Compound; Space group; Method; Remark; E_f [eV per atom]; measured
GeC3O8; C2; DFT-PBEsol; -; -1.15; -
lead titanium oxide; R3m; DFT-r2SCAN; doubtful: it includes the strain energy of another functional's geometry; -2.59; PbTiO3 (tetragonal, P4mm): formation enthalpy = -1145.2 kJ/mol (298 K)
1T-vanadium ditelluride; P-3m1; PBE+D3(BJ); -; -0.29; -
TiSO5; Pnma; DFT-PBE; -; -2.03; TiSO5 (phase not stated): formation enthalpy = -1637 kJ/mol (298 K)
table salt; -; DFT-PBE; -; -1.83; formation enthalpy = -411.15 kJ/mol (298.15 K)
beta-HgS; F-43m; DFT-PBE; -; -0.12; formation enthalpy = -54.4 kJ/mol (black (metacinnabar))
Hf3NbO8; Amm2; DFT-r2SCAN; doubtful: it includes the strain energy of another functional's geometry; -3.54; -
W2CoNi; P4/mmm; MACE-MPA-0 (machine-learned potential); not the ground state; 0.22; -
LiGa; Fd-3m; PBEsol+D3(BJ); -; -0.39; formation enthalpy = -69 kJ/mol (by direct reaction calorimetry)
ordered Zr0.5Hf0.5O2; P-4m2; LAK; doubtful: it includes the strain energy of another functional's geometry; -3.85; -
PbSiSe3; R3m; DFT-r2SCAN; doubtful: it includes the strain energy of another functional's geometry; -0.31; -
ZrSi3O8; P2/m; DFT-PBE; -; -2.65; -
PtOSe; P3m1; LAK; doubtful: it includes the strain energy of another functional's geometry; -0.43; -
ordered Sn1.5Ge1.5N4; Pm; DFT-PBE; -; 0.22; -
Zn3Mn4O6F6; I-43m; PBE+U; -; -1.88; -
ordered Mg0.5Cd0.5SnO3; R3; MS2; doubtful: it includes the strain energy of another functional's geometry; -1.83; -